Within r2SCAN, MnHgCl2 (C2/m) is found to have a mean atomic volume of 27.1 Å³ per atom.
RbF$_{2}$ (I4/mmm, No. 139) was studied in HSE06, where its mean atomic volume equals 19.6 Å³ per atom.
InAgSb (Ima2, No. 46) was studied in PBEsol, where its mean atomic volume equals 22.7 Å³ per atom.
GaV$_{5}$ (Cmmm, No. 65) was studied in PET-OMat-S (machine-learned potential), where its mean atomic volume equals 13.6 Å³ per atom.
Within r2SCAN, W$_{3}$VCN$_{3}$ (Pmm2, No. 25) is found to have a mean atomic volume of 9.8 Å³ per atom.
Within r2SCAN, Al$_{3}$GaAsSb$_{3}$ (R3m, No. 160) (-1.5% uniaxial deformation along [1$\bar{1}$00]) is found to have a mean atomic volume of 27.4 Å³ per atom.
SiSn (P63mc) (+2% biaxial strain in the (0001) plane) was studied in MS-PBEl, where its mean atomic volume equals 28.4 Å³ per atom.
TiHfSe$_{4}$ (C2/m, No. 12) was studied in HSE06+D3(BJ), where its mean atomic volume equals 22.0 Å³ per atom.
Ga$_{2}$InZr$_{6}$N$_{3}$ (C2/m, No. 12) was studied in r2SCAN+rVV10, where its mean atomic volume equals 16.4 Å³ per atom.
CdBaO$_{2}$ (P3$_{1}$21, No. 152) was studied in PBEsol0+SOC, where its mean atomic volume equals 18.9 Å³ per atom. When CdBaO2 (Pnma) is measured, the volume is 16.86 Å³/atom (diffraction).
Hg5SSe4 (I-4) was studied in r2SCAN, where its mean atomic volume equals 28.8 Å³ per atom.
Within TPSS, VNbZr$_{2}$N$_{4}$ (P3m1, No. 156) is found to have a mean atomic volume of 11.0 Å³ per atom.
AuIrSc$_{4}$ (P4/mmm, No. 123) was studied in PET-OMat-S (machine-learned potential), where its mean atomic volume equals 20.8 Å³ per atom.
CuTa$_{2}$ (P2$_{1}$/m, No. 11) was studied in MS-B86bl, where its mean atomic volume equals 15.7 Å³ per atom.
In$_{2}$CuPd (P4/mmm, No. 123) was studied in PET-OMat-S (machine-learned potential), where its mean atomic volume equals 17.7 Å³ per atom.
InRuSc$_{2}$ (P4/mmm, No. 123) (at 6 GPa) was studied in MS2, where its mean atomic volume equals 18.2 Å³ per atom. As measured, InRuSc2 (P4/mmm) at ambient pressure has a volume of 19.23 Å³/atom (293 K, diffraction).
HfBa$_{2}$O$_{4}$ (Pbam, No. 55) was studied in r2SCAN-L, where its mean atomic volume equals 16.7 Å³ per atom.
Ni$_{2}$LaB$_{2}$C (I4/mmm, No. 139) was studied in PET-OMat-S (machine-learned potential), where its mean atomic volume equals 11.7 Å³ per atom.
Ag$_{3}$Au$_{2}$ (I4/mmm, No. 139) (at 3 GPa) was studied in PBEsol, where its mean atomic volume equals 16.5 Å³ per atom.
CuPt (P4mm, No. 99) was studied in PET-OMat-S (machine-learned potential), where its mean atomic volume equals 13.8 Å³ per atom.
Ba$_{2}$PCl (R$\bar{3}$m, No. 166) was studied in PET-OMat-S (machine-learned potential), where its mean atomic volume equals 36.4 Å³ per atom. Experiment gives it a volume of 35.15 Å³/atom (diffraction).
Within HSE06, Zn$_{2}$Mo (R$\bar{3}$m, No. 166) is found to have a mean atomic volume of 15.0 Å³ per atom.
Within HISS, Cu$_{2}$Ni (P$\bar{3}$m1, No. 164) is found to have a mean atomic volume of 11.3 Å³ per atom.
Within r2SCAN+rVV10, Sc3BiSeTe5 (Cm) (+2% biaxial strain in the (100) plane) is found to have a mean atomic volume of 31.0 Å³ per atom.